Simulation summary

PBEsol gives WMoCAl [P3m1] an elastic tensor component C13 of 138.3 GPa, an elastic tensor component C33 of 424.1 GPa, an elastic tensor component C44 of 175.0 GPa, a direction-averaged Drude plasma frequency of 4.188 eV, an ω_p (basal plane) of 4.745 eV and an unscreened plasma frequency along c of 2.756 eV.

PBEsol gives cassiterite (SnO2) an elastic tensor component C13 of 144.1 GPa, an elastic tensor component C33 of 405.9 GPa, an elastic tensor component C44 of 89.62 GPa and a Voigt-Reuss-Hill Poisson ratio ν_VRH of 0.301. As measured, it has a C13 of 155.5 GPa (single crystal), a C33 of 449.6 GPa (cassiterite (rutile structure), 298 K), a C44 of 103.1 GPa (single crystal, 300 K) and a Poisson's ratio of 0.29 (single crystal, Voigt-Reuss-Hill average of ultrasonic elastic constants).

PBEsol gives ZnCS3 [R-3c] an elastic tensor component C13 of 40.52 GPa, an elastic tensor component C33 of 78.13 GPa, an elastic tensor component C44 of 19.21 GPa, a Voigt-Reuss-Hill Poisson ratio ν_VRH of 0.319, a speed of sound (longitudinal, polycrystalline) of 5.445 km/s and a transverse sound velocity v_t of the polycrystalline aggregate of 2.809 km/s.

r2SCAN gives Mo2AsB [P-6m2] an elastic tensor component C13 of 173.1 GPa, an elastic tensor component C33 of 497.6 GPa, an elastic tensor component C44 of 180.4 GPa, a Voigt-Reuss-Hill Poisson ratio ν_VRH of 0.258, a speed of sound (longitudinal, polycrystalline) of 6.939 km/s and a transverse sound velocity v_t of the polycrystalline aggregate of 3.963 km/s.

PBEsol gives NaInSe2 [R-3m] an elastic tensor component C13 of 22.18 GPa, an elastic tensor component C33 of 60.98 GPa, an elastic tensor component C44 of 22.57 GPa, a Voigt-Reuss-Hill Poisson ratio ν_VRH of 0.250, a speed of sound (longitudinal, polycrystalline) of 3.828 km/s and a transverse sound velocity v_t of the polycrystalline aggregate of 2.209 km/s.

PBEsol gives ordered Sc0.5In0.5N [R-3m] an elastic tensor component C13 of 100.2 GPa, an elastic tensor component C33 of 376.4 GPa, an elastic tensor component C44 of 103.4 GPa, a Voigt-Reuss-Hill Poisson ratio ν_VRH of 0.244, a speed of sound (longitudinal, polycrystalline) of 7.369 km/s and a transverse sound velocity v_t of the polycrystalline aggregate of 4.288 km/s.

PBEsol gives AlB2-type YB2 an elastic tensor component C13 of 88.38 GPa, an elastic tensor component C33 of 346.9 GPa, an elastic tensor component C44 of 171.8 GPa, a Voigt-Reuss-Hill Poisson ratio ν_VRH of 0.147, a speed of sound (longitudinal, polycrystalline) of 8.630 km/s and a transverse sound velocity v_t of the polycrystalline aggregate of 5.550 km/s.

PBEsol predicts that SrSi2 [R-3m] has an elastic tensor component C13 of 23.05 GPa, an elastic tensor component C33 of 135.1 GPa, an elastic tensor component C44 of 41.92 GPa, a direction-averaged Drude plasma frequency of 2.303 eV, an unscreened plasma frequency along c of 2.757 eV and a bulk resistivity × MFP, directional mean of 42.05 10⁻¹⁶ Ω m².

PBEsol gives ordered Sc0.5Ga0.5N [P3m1] (-1% biaxial strain parallel to (0001)) an elastic tensor component C13 of 122.3 GPa, an elastic tensor component C33 of 218.5 GPa, an elastic tensor component C44 of 47.81 GPa, a ΔE vs. the undeformed cell of 2.102 meV atom⁻¹, an average in-plane normal stress (+ tensile, − compressive) of -2.425 GPa and a Voigt-Reuss-Hill Poisson ratio ν_VRH of 0.343.

PBEsol predicts that TiTaMo2 [P4mm] has an elastic tensor component C13 of 141.9 GPa, an elastic tensor component C33 of 284.1 GPa, an elastic tensor component C44 of 71.57 GPa, a direction-averaged Drude plasma frequency of 6.586 eV, an ω_p (basal plane) of 6.869 eV and an unscreened plasma frequency along c of 5.979 eV.

r2SCAN gives AgCuGa [P3m1] an elastic tensor component C13 of 73.74 GPa, an elastic tensor component C33 of 178.2 GPa, an elastic tensor component C44 of 22.16 GPa, a direction-averaged Drude plasma frequency of 8.640 eV, an ω_p (basal plane) of 8.793 eV and an unscreened plasma frequency along c of 8.325 eV.

r2SCAN predicts that TaWN [P3m1] has an elastic tensor component C13 of 302.4 GPa, an elastic tensor component C33 of 410.9 GPa, an elastic tensor component C44 of 33.91 GPa, a direction-averaged Drude plasma frequency of 7.227 eV, an ω_p (basal plane) of 6.815 eV and an unscreened plasma frequency along c of 7.988 eV.